DFT results

Within DFT (r2SCAN), Fe1 K1 Se2 (space group C2/c, monoclinic) is found to have a shortest K–neighbor distance in the first coordination shell of 3.421 Å and a distance from K to its farthest first-shell neighbor of 3.581 Å.
Ag1 Nb2 Pd3 (space group P4mm, tetragonal) (on the lattice of Hf2Pd3Ag) was studied in SevenNet-0 (machine-learned potential), where its elastic stiffness constant C11 equals 123.6 GPa, its elastic stiffness constant C12 equals 137.1 GPa, its elastic stiffness constant C13 equals 96.53 GPa, its elastic stiffness constant C33 equals 131.3 GPa and its elastic stiffness constant C44 equals 33.43 GPa.
Ag2 Mn3 Ru1 (space group Pm, monoclinic) was studied in GAM, where its mean density of states in a window of roughly ±0.2 eV centred on EF equals 0.739 states/eV per atom, its near-EF spin polarization equals -23.56 % and its largest atomic spin magnetic moment equals 3.879 μB.
F2 Mn1 S6 (space group C2/m, monoclinic) (-3.6% biaxial strain in the (010) plane) was studied in OFR2, where its largest atomic spin magnetic moment equals 4.470 μB.
Within DFT (r2SCAN), Ag1 Ca2 Cu3 Ni6 (space group Imm2, orthorhombic) (-1.5% uniaxial strain along [001]) is found to have a V/N of 14.3 Å³/atom.
Pd1 Pt2 Ta1 (space group Pmmn, orthorhombic) (+1.6% biaxial strain in the (001) plane) was studied in MS-B86bl, where its mean density of states in a window of roughly ±0.2 eV centred on EF equals 0.464 states/eV per atom.
Within DFT (LDA), As1 S1 (space group C2/c, monoclinic) (at 4.5 GPa) (remark: doubtful) is found to have an electron effective mass of 0.37 mₑ.
Li8 O8 Sn1 Zr1 (space group Amm2, orthorhombic) was studied in DFT (PBEsol), where its electron effective mass equals 0.68 mₑ.
Within WC, Au1 Rh1 Se2 (space group P63/mmc, hexagonal) (remark: doubtful: the gap is so narrow that the bands may be crossed or inverted) is found to have a calculated VBM–CBM gap of 0.13 eV.
Within DFT (LDA), Au1 La1 Pt1 Zn2 (space group P4/nmm, tetragonal) is found to have a mean density of states in a window of roughly ±0.2 eV centred on EF of 0.556 states/eV per atom.
Cd1 Cu1 Mn2 (space group F-43m, cubic) (on the lattice of Mn2CuIn) was studied in DFT (LDA), where its mean density of states in a window of roughly ±0.2 eV centred on EF equals 0.956 states/eV per atom, its average band velocity magnitude at EF equals 2.509 10⁵ m/s, its near-EF spin polarization equals 0.98 % and its largest atomic spin magnetic moment equals 3.101 μB.
C6 Cl4 S4 (space group P21/c, monoclinic) was studied in PBEsol+D3(BJ), where its hole effective mass mh* harmonically averaged over directions equals 2.828 mₑ.
Al2 As3 In3 Sb2 (space group Imm2, orthorhombic) (+3% biaxial strain in the (010) plane) was studied in DFT (PBEsol), where its V/N equals 29.6 Å³/atom.
F3 P1 (space group P63, hexagonal) (at 4 GPa) was studied in rev-vdW-DF2, where its V/N equals 13.5 Å³/atom.
Within DFT (PBEsol), W1 Zr4 (space group I4/m, tetragonal) (remark: without LO-TO splitting) is found to have a highest optical phonon frequency at Γ of 191 cm⁻¹.
Within rigid-ion Morse (force field), cubic SrSnO3 (+3% biaxial strain in the (111) plane) is found to have a V/N of 14.0 Å³/atom. When unstrained SrSnO3 (Pnma) is measured, the volume is 13.07 Å³/atom (diffraction).